Computed values

* Te2SO7 in Pmn21: HSE06 computed smallest valence-to-conduction band separation at the same k-point 5.03 eV, computed band gap in the presence of spin-orbit coupling 4.80 eV
* HfSnO3 in #148: HSE06 computed bandgap energy 3.03 eV
* Fe2Ni2N in #123: r²SCAN net spin moment 1.35 Bohr magnetons per atom
* diarsenic trisulfide in #185: r2SCAN+rVV10 lowest hole effective mass in any crystal direction 1.08 m_0, largest principal effective mass of holes 1.95 m_0, energy separation between the VBM and the opposite-spin valence band edge 0.00 eV, splitting between the top two valence bands at the VBM 1.13 eV
* magnesium metatitanate in #73: r²SCAN compression modulus 177 GPa [experiment: MgTiO3 (R-3): bulk modulus 161 GPa (single crystal, high-pressure single-crystal X-ray diffraction)]
* AgAl3Sb2Te2 in #115, (001) facet: r2SCAN+rVV10 surface energy σ 0.37 J/m^2
* InNHBr in #31, (010) facet: r2SCAN+rVV10 ionization potential (semilocal DFT) 6.77 eV, semi-local DFT electron affinity (EA) 4.79 eV
* NaMg16Zn15Te31F in #8: HSEsol computed bandgap energy 2.38 eV